Calculated properties

HSE06+D3(BJ) run on C6Cl2Sb2S4 (P21/c) finished: calculated energy gap = 0.00 eV
HSEsol run on Ga2AlPAs2 (Imm2) finished: calculated energy gap = 1.99 eV
B1WC run on Ag₃NbO₄ (I4̄2m) finished: calculated energy gap = 1.66 eV
HISS run on Sc₈Mn₃SnN₂ (Amm2) finished: calculated energy gap = 0.00 eV
RS-DDH run on Ca₅Bi₂O₂ (P4/mmm), under biaxial strain of +2.4% in the (001) plane finished: calculated energy gap = 1.43 eV
LAK run on ordered Ga₀.₄Al₀.₆N (C2/m) finished: calculated energy gap = 3.54 eV [experiment: Ga0.4Al0.6N (alloy, P63mc): band gap 5.0 eV (film, 10 K, band-edge photoluminescence peak)]
GLLB-SC run on BeCdGe₂P₄ (I4̄) finished: calculated energy gap = 1.69 eV
HSE06 run on BaCo6As2 (P4/mmm), +2.4% biaxial strain in the (001) plane finished: calculated energy gap = 0.00 eV